First-principles data

r2SCAN predicts that Ge1 N4 U3 in No. 123 (remark: the magnetic order is undecided) has a magnetization M of 0.00 μB/atom.
r2SCAN+U, with Eu²⁺ and U = 5 eV predicts that Al4 Cu1 Eu2 Ge2 in No. 139 has a lowest empty 4f level in r2SCAN+U of 8.5 eV and a r2SCAN+U energy of the highest occupied 4f state of -1.8 eV.
r2SCAN gives O12 V5 in No. 2 a computed electronic band gap of 0.32 eV.
HSE06 predicts that Cs2 I6 Si1 Sn1 in No. 87 has a computed lowest direct bandgap of 0.19 eV.
PBE predicts that trigonal Te in P3221 has a magnetization M of 0.00 μB/atom.
r2SCAN+D4 predicts that F2 Hf1 O3 Te1 in No. 2 has a magnetization M of 0.00 μB/atom.
DD-r2SCANH with spin-orbit coupling predicts that Ag1 F10 Li1 Te2 in No. 2 has an Eg^dir − Eg (DD-r2SCANH) of 0.03 eV.
r2SCAN+rVV10 predicts that Cu1 Fe1 Ge1 O4 in No. 74 (remark: the magnetic order is undecided) has a magnetization M of 0.71 μB/atom.
r2SCAN+rVV10 gives Np2 S1 Se4 in No. 137 a volume per atom of 22.5 Å3/atom.
As measured, Br4 Nb1 (C2/m) has a volume of 28.93 Å³/atom (298 K, diffraction). r2SCAN gives Br4 Nb1 in No. 12 a volume per atom of 31.0 Å3/atom.
r2SCAN+D4 gives C₆H₃O₂NCl₂ in No. 11 an enthalpy of formation of -0.10 eV/atom.
When CsSnCl3 (Pm-3m) is measured, the volume is 33.35 Å³/atom (diffraction). PBE gives cubic CsSnCl₃ a volume per atom of 35.7 Å3/atom.
HSE06 predicts that Ge5 Rb2 S11 in No. 1 has a computed lowest direct bandgap of 2.95 eV.
In the lab, Li2 O5 Si2 (amorphous) shows a shear modulus of 30 GPa and a Young's modulus of 81.1 GPa. r2SCAN predicts that Li2 O5 Si2 in No. 39 has a shear modulus G of 43 GPa and a Young's modulus E of 108 GPa.
HSE06 gives Au2 K3 Na3 S4 in No. 155 a computed lowest direct bandgap of 3.70 eV, a density of 3.52 g cm⁻³ and an energy relative to competing phases of 26 meV atom⁻¹.
r2SCAN+U fit to orders, Monte Carlo gives Cs1 Fe1 O2 in No. 122 a Néel temperature from energy mapping of 847 K.
HSE06 gives H2 Na2 Pd1 in No. 139 an enthalpy of formation of -0.34 eV/atom.
r2SCAN linear response gives F6 Na1 Rh1 in No. 119 (transition: Néel) a mean-field T_N from linear-response exchange constants of 36 K, a θCW (linear response) of -39 K, a spin-wave bandwidth (linear response) of 10 meV and a magnon velocity from linear response of 4.6 km s⁻¹.
PBE predicts that Bi1 K2 Li1 in No. 194 has a density of 3.29 g cm⁻³, an energy relative to competing phases of 26 meV atom⁻¹ and an atomization energy per atom of 1.88 eV/atom.
r2SCAN+U gives Cs2FeAlO4 in F-43m a maximum magnetic moment on an individual atom of 3.78 Bohr magnetons, a magnetisation μ0M of 0.00 T and an energy gain of the FM state over the most stable alternative spin configuration of -11 meV per magnetic atom.
PBE predicts that Cr1 Eu1 N3 in No. 221 has an enthalpy of formation of -0.39 eV/atom.
HSE06 predicts that Ag1 F5 Mg1 in No. 2 has a computed electronic band gap of 3.14 eV.
r2SCAN+U predicts that Cr3 O5 in No. 12 has a volume per atom of 10.7 Å3/atom.
r2SCAN gives Ba1 Na1 Sb1 in No. 216 a volume per atom of 41.5 Å3/atom.
r2SCAN predicts that La2Ni11Sn6 in R-3m has a volume per atom of 16.3 Å3/atom.
r2SCAN predicts that F4 Ga1 Li1 in No. 143 has an enthalpy of formation of -2.97 eV/atom.
PBE predicts that C3 Cr3 Mn4 in No. 186 (treated as non-magnetic) has a volume per atom of 9.1 Å3/atom.
PBE predicts that Gd2 O3 in No. 70 has a magnetization M of 0.00 μB/atom.
a learned potential, in random cells that it relaxed and DFT didn't predicts that Al1 Ga1 Pt1 in No. 216 (pair: Al Ga) has an E_ord (MLIP) of -1 meV atom⁻¹.
PBE gives B2 Ru5 Sn1 Ta2 in No. 127 a density of 12.35 g cm⁻³, an energy relative to competing phases of -21 meV atom⁻¹, an atomization energy per atom of 7.01 eV/atom and a D(EF) of 0.32 per eV per atom.
r2SCAN+U gives Ag1 F6 Ni1 in No. 2 an enthalpy of formation of -1.49 eV/atom.
r2SCAN+D4 gives P8 Se12 in No. 2 an enthalpy of formation of -0.02 eV/atom.